Computed values

r²SCAN run on ruthenium gold bismuth oxide RuAuBi2O6 in R3, rhombohedral (remark: doubtful; without LO-TO splitting) finished: highest zone-center phonon frequency = 605 cm⁻¹
HSE run on B2AsN in P-4m2, tetragonal finished: lowest optical phonon at the zone centre (negative if imaginary) = 333.4 cm⁻¹
PET-OMat-S (machine-learned potential) run on Cu3Au-type TiPt3, ε_[111] = -2%, uniaxial finished: lowest optical phonon at the zone centre (negative if imaginary) = 98.53 cm⁻¹
PET-OMAD-S (machine-learned potential) run on Y2AuIn in P4/mmm finished: lowest optical phonon at the zone centre (negative if imaginary) = 68.52 cm⁻¹
r²SCAN+SOC run on Sr-Cu compound SrCu3 in R-3m, rhombohedral finished: formation energy = -0.06 eV per atom
MS-B86bl run on ruthenium nickel silicide RuNi3Si8 in Pm-3m, cubic, +0.8% equibiaxial strain in (001) finished: density of states within about 0.4 eV of the Fermi level = 0.228 states/eV per atom
PET-MAD-S 1.6 (machine-learned potential) run on Cd2Zr2Zn in I4/mmm finished: volume = 20.0 Å³ per atom
rVV10 run on ZrTaSe2Te2 in P3m1, trigonal, same cell size and shape as ZrPtSe2Te2 (remark: without LO-TO splitting) finished: highest zone-center phonon frequency = 226 cm⁻¹
MACE-MPA-0 (machine-learned potential) run on V10AgAu in C2/m finished: formation energy = 0.09 eV per atom
DFT-LDA run on tantalum hafnium molybdenum sulfide TaHfMoS6 in P3m1, trigonal, same cell size and shape as TaTiMoS6 finished: calculated band gap = 0.00 eV
M06-SX run on ordered Hg0.4Zn0.6Se0.4Te0.6 in R3m, rhombohedral, same cell size and shape as Cd2Zn3Se2Te3 finished: calculated smallest direct gap = 0.386 eV
DFT-LDA run on MgSi in P21/m finished: density of states within about 0.2 eV of the Fermi level = 0.244 states/eV per atom, mean Fermi velocity = 6.810 10⁵ m/s
DFT-LDA run on ZrS2 (zirconium disulfide) in P63mc, hexagonal finished: volume = 21.3 Å³ per atom
MS2 run on titanium platinum lead silicide Ti3Pt3Pb2Si in P3m1, trigonal finished: calculated smallest direct gap = 1.112 eV
r²SCAN run on Ca4O3F2 in C2/m, monoclinic finished: mean electron effective mass = 0.56 electron masses
HSE run on InPS4 in I-4, tetragonal, ε_[001] = +1.5%, uniaxial finished: calculated smallest direct gap = 3.651 eV [lab value: unstrained InPS4 (I-4): band gap 3.44 eV]
HSE06+BSE run on N in P63/mmc, +3% uniaxial strain along [11-20] finished: binding energy of the lowest direct exciton = 6.205 eV, energy of the lowest bright exciton = 7.439 eV, refractive index at 589 nm with excitons = 1.390 [lab value: unstrained N2 (solid): refractive index 1.22 (at 488 nm, 60 K)]
GGA-PBEsol run on sodium lanthanum tantalum oxide NaLa2TaO6 in R3, rhombohedral finished: hole mass (harmonic mean over directions) = 2.258 m_e, shear modulus (Hill average) = 46.19 GPa, Young's modulus (Hill average) = 113.5 GPa, elastic constant C11 = 180.7 GPa, elastic constant C12 = 80.19 GPa, elastic constant C13 = 29.71 GPa
r²SCAN run on Cd5SSe4 in I-4m2 finished: hole mass (harmonic mean over directions) = 0.255 m_e
HISS run on ilmenite-type ZnSiO3 in R-3, at 5 GPa finished: calculated smallest direct gap = 7.684 eV
HSE run on Co-Au-In compound CoAuIn3 in P3m1, trigonal, at 9 GPa finished: calculated band gap = 0.00 eV
r²SCAN run on Mo2PtRh in P4/mmm finished: density = 13.74 g/cm³, mean distance to the nearest neighbour = 2.712 Å, lattice constant a = 3.835 Å, lattice constant c = 4.027 Å, mean distance from the Pt site to its 12 nearest neighbours = 2.757 Å
GGA-PBEsol run on HgPb3S2Te2 in Cm, monoclinic finished: density = 7.307 g/cm³, mean distance to the nearest neighbour = 2.844 Å, lattice constant a = 8.310 Å, lattice constant b = 4.787 Å, lattice constant c = 13.34 Å, β of the conventional cell = 102.0 °
revTPSS run on barium ruthenium fluoride BaRuF6 in R-3m, rhombohedral finished: net magnetic moment = 0.25 μB per atom